Calculated properties

According to PBE+D3(BJ), TaPtS3Se (P3m1) has a lattice constant a of 3.478 Å and a lattice constant c of 10.97 Å.

At the PBEsol level, Sb substituting for Ge (site 2 of 3) in Ge7Si (R3) (14.3% Sb) shows a lattice constant a of 9.954 Å, a lattice constant c of 6.029 Å, a mean distance from the doped site to its 4 nearest neighbours of 2.697 Å and a change in volume per atom of 4.889 %.

At the PBEsol level, In2AlGaSb4 (I-42m) shows a lattice constant a of 6.331 Å and a lattice constant c of 12.64 Å.

According to PBE+D3(BJ), Janus SnSSe (P3m1) has a lattice constant a of 3.749 Å, a lattice constant c of 5.896 Å, a density of 5.316 g/cm³, a mean distance to the nearest neighbour of 2.640 Å and a mean spacing of the layers of 5.896 Å.

At the r²SCAN level, a Mn(V) center in CrVO3 (R3c) (1/8 substitution) shows a lattice constant a of 4.969 Å, a lattice constant c of 13.77 Å, a mean distance from the doped site to its 6 nearest neighbours of 2.077 Å and a change in volume per atom of 0.154 %.

At the PBEsol level, PbSnSTe (R3m) shows a lattice constant a of 4.301 Å, a lattice constant c of 20.98 Å, a density of 7.199 g/cm³, a mean distance to the nearest neighbour of 2.968 Å and a mean distance from Te to its 6 nearest neighbours of 3.150 Å.

At the PBEsol level, an O(N) center in delta-WN (1/18 substitution) shows a lattice constant a of 2.847 Å, a lattice constant c of 2.912 Å, a mean distance from the doped site to its 6 nearest neighbours of 2.307 Å and a change in volume per atom of 1.147 %.

According to PBEsol, famatinite-type Cu3AsSe4 has a lattice constant a of 5.538 Å and a lattice constant c of 10.99 Å. When it is measured, a = 5.57, c = 10.957 Å (tetragonal, sphalerite-like).

According to PBEsol, WO3 (P4/nmm) has a lattice constant a of 5.332 Å and a lattice constant c of 3.924 Å. Experimentally, it has a = 5.303, c = 3.935 Å (diffraction).

At the PBE level, a Sn(V) center in zircon-type LaVO4 (1/6 substitution) shows a lattice constant a of 7.529 Å, a lattice constant c of 6.673 Å, a mean distance from the doped site to its 4 nearest neighbours of 1.962 Å and a change in volume per atom of 1.898 %.

According to PBEsol, Mo substituting for V in ZrVF6 (I4/mmm) (1 in 4) has a lattice constant a of 5.742 Å, a lattice constant c of 8.115 Å, a mean distance from the doped site to its 6 nearest neighbours of 2.053 Å and a change in volume per atom of 1.578 %.

At the PBE level, Ti5Te4 (I4/m) shows a lattice constant a of 10.21 Å and a lattice constant c of 3.722 Å. Measurements on Ti5Te4 (I4/m) find a = 10.164, c = 3.772 Å (tetragonal).

At the PBE level, In2PSb (R-3m) shows a lattice constant a of 4.001 Å, a lattice constant c of 21.68 Å, a density of 6.338 g/cm³, a mean distance to the nearest neighbour of 2.856 Å and a shortest distance between two atoms of 2.770 Å.

According to r²SCAN, Ti3AlC (R-3m) has a lattice constant a of 5.894 Å and a lattice constant c of 7.216 Å.

At the PBEsol level, Sb substituting for Se in trigonal Se (P3221) (1 in 27) shows a lattice constant a of 4.032 Å, a lattice constant c of 5.132 Å, a mean distance from the doped site to its 2 nearest neighbours of 2.658 Å and a change in volume per atom of -0.239 %.

At the PBE level, a Br(Te) center in Zn4TeS3 (P-43m) (1/4 substitution) shows a lattice constant a of 5.634 Å, a mean distance from the doped site to its 4 nearest neighbours of 2.709 Å and a change in volume per atom of 0.196 %.

At the r²SCAN level, Ta substituting for Zr in HfZrN (Pmn21) (1 in 8) shows a lattice constant a of 3.246 Å, a lattice constant b of 5.491 Å, a lattice constant c of 5.222 Å, a mean distance from the doped site to its 3 nearest neighbours of 2.199 Å and a change in volume per atom of -1.373 %.

At the r²SCAN level, SnSi5C6 (C2) shows a lattice constant a of 9.972 Å, a lattice constant b of 4.471 Å and a lattice constant c of 6.316 Å.

At the PBEsol level, Sc2InN3 (Immm) shows a lattice constant a of 3.220 Å, a lattice constant b of 4.539 Å, a lattice constant c of 9.579 Å, a density of 5.853 g/cm³, a mean distance to the nearest neighbour of 2.225 Å and a shortest distance between two atoms of 2.203 Å.

According to PBE, Ge5As3 (Pm-3m) has a lattice constant a of 5.435 Å.

At the r²SCAN level, PdNi7Ge4Si4 (Pm) shows a lattice constant a of 5.309 Å, a lattice constant b of 6.781 Å and a lattice constant c of 5.770 Å.

According to PBE+D3(BJ), a Bi(Sn) center in SnPtTe4 (P2/m) (1/4 substitution) has a lattice constant a of 5.356 Å, a lattice constant b of 4.146 Å, a lattice constant c of 7.368 Å, a mean distance from the doped site to its 6 nearest neighbours of 3.068 Å and a change in volume per atom of 1.119 %.

At the PBEsol level, InVC2 (R3m) shows a lattice constant a of 3.405 Å and a lattice constant c of 16.30 Å.

At the PBEsol level, a B(Si) center in SnSiO4 (Cmmm) (1/4 substitution) shows a lattice constant a of 6.219 Å, a lattice constant b of 6.444 Å, a lattice constant c of 3.070 Å, a mean distance from the doped site to its 6 nearest neighbours of 1.933 Å and a change in volume per atom of 3.041 %.